First-principles data

* monoclinic Ge2BiSb3Te8 (space group Cm, #8): PET-OMat-S (machine-learned potential) lowest optical phonon at the zone centre (negative if imaginary) 13.81 cm⁻¹
* monoclinic Cr3CdCa2O9 (space group P21/m, #11): PBE+U net moment 0.40 μB per atom
* orthorhombic LiGeNO (space group Pca21, #29): PBEsol volume 10.9 Å³ per atom
* trigonal Mg2CaSb2 (space group P-3m1, #164): PBE0@PBE theoretical smallest direct gap 2.589 eV
* trigonal Al4Se3S (space group P3m1, #156): MACE-MPA-0+D3(BJ) (machine-learned potential) elastic constant C44 16.17 GPa, Poisson's ratio (Hill average) 0.258
* HgMnSSe (space group P3m1): PBE (remark: not the ground state) volume 26.4 Å³ per atom
* monoclinic AlGa5P6 (space group Cm, #8), +1.5% (001) biaxial strain: GFN1-xTB (tight binding) energy relative to the unstrained cell 3.807 meV/atom, mean in-plane stress, positive in tension 1.796 GPa
* SnZrS4, nanosheet: PBE lowest optical phonon at the zone centre (negative if imaginary) 24.02 cm⁻¹
* rhombohedral AlInCu3O6 (space group R3m, #160): SevenNet-l3i5 (machine-learned potential) energy of formation -1.23 eV per atom
* trigonal MoWS3Se (space group P3m1, #156), +2% (0001) biaxial strain: GFN1-xTB (tight binding) mean electron mass 0.89 electron masses
* hexagonal-diamond Ge (space group P63/mmc, #194), +3.6% (10-10) biaxial strain: Tersoff (force field) lowest optical phonon at the zone centre (negative if imaginary) 109.9 cm⁻¹
* Ru2GaP (space group P21), -3% uniaxial strain along [001], other dimensions held: r2SCANh (remark: doubtful: the step to a band edge, which was taken from another method's bands, may not hold here) theoretical smallest direct gap 0.610 eV
* cubic NiCoV6 (space group Pm-3, #200), uniaxially strained by +1% along [001]: PBE density of states within about 0.2 eV of the Fermi level 1.048 states/eV per atom
* tetragonal CoFeB2 (space group I-4m2, #119), +1% [100] uniaxial strain, lateral dimensions fixed: PBEsol density of states within about 0.2 eV of the Fermi level 0.563 states/eV per atom, spin polarisation near the Fermi level -44.59 %, largest spin moment on one atom 1.513 μB, energy relative to the unstrained cell 1.082 meV/atom, uniaxial stress, positive in tension 4.420 GPa
* monoclinic Ga4In4P5As3 (space group Cm, #8): PBE lattice constant a 14.29 Å, lattice constant b 8.226 Å, lattice constant c 7.142 Å, density 4.709 g/cm³, mean distance to the nearest neighbour 2.472 Å, β of the conventional cell 110.1 °
* InGaAlSb3 (space group P3m1): PBE volume 32.0 Å³ per atom
* D022 Al3Ti, under 4.5 GPa: PBEsol lowest optical phonon at the zone centre (negative if imaginary) 215.2 cm⁻¹
* 2H-WTe2, uniaxially strained by -0.75% along [1-100]: rVV10 mean transverse strain 0.157 %
* monoclinic Al3In3P4As2 (space group Cm, #8), -0.8% (010) biaxial strain: PBEsol+D3 hole mass (harmonic mean over directions) 0.267 m_e
* rhombohedral Hg2STe (space group R3m, #160): PBEsol (remark: doubtful) mean distance to the nearest neighbour 2.615 Å, lattice constant c 21.59 Å
* triclinic SnSeS (space group P1, #1), -0.5% (001) biaxial strain: r2SCAN+D3(BJ) hole mass (harmonic mean over directions) 0.656 m_e
* monoclinic Ga3AlN2Sb2 (space group Cm, #8): rev-vdW-DF2 density of states within about 0.2 eV of the Fermi level 0.205 states/eV per atom
* cubic Co2VGe (space group Fm-3m, #225), under 12 GPa: PBEsol net moment 0.63 μB per atom
* hexagonal CoTiSi (space group P-62m, #189): PBE density of states within about 0.2 eV of the Fermi level 0.750 states/eV per atom
* akimotoite (MgSiO3), uniaxially strained by -2% along [0001]: PET-OMat-S (machine-learned potential) (remark: without LO-TO splitting) top optical phonon 776 cm⁻¹ [measured: unstrained MgSiO3 (R-3): highest zone-centre phonon 802 cm⁻¹ (powder, 293 K, Raman spectroscopy)]
* trigonal SnVS2Se2 (space group P3m1, #156): LDA (VWN) net moment 0.17 μB per atom
* tetragonal Ru4AgPt (space group P4/mmm, #123): r²SCAN net moment 0.85 μB per atom
* tetragonal SnSiC2 (space group P-4m2, #115), +2.4% (001) biaxial strain: revPBE theoretical smallest direct gap 2.089 eV
* orthorhombic WTiO4 (space group Cmmm, #65): PET-MAD-S 1.6 (machine-learned potential) shear modulus (Hill average) 88.33 GPa, Young's modulus (Hill average) 236.2 GPa
* trigonal Mo2WN3 (space group P-3m1, #164), uniaxially strained by -1% along [0001]: r²SCAN density of states within about 0.4 eV of the Fermi level 0.448 states/eV per atom, energy relative to the unstrained cell 1.954 meV/atom, uniaxial stress, positive in tension -6.730 GPa
* zinc-blende GaAs (space group F-43m, #216), ε_biax = -2.4% in the (001) plane, all other strains zero: PW91 mean electron mass 0.02 electron masses [measured: unstrained GaAs (F-43m): electron mass 0.067 m_e (bulk)]
* hexagonal CoTiGe (space group P-62m, #189): LDA (VWN) density of states within about 0.2 eV of the Fermi level 0.834 states/eV per atom, largest spin moment on one atom 0.000 μB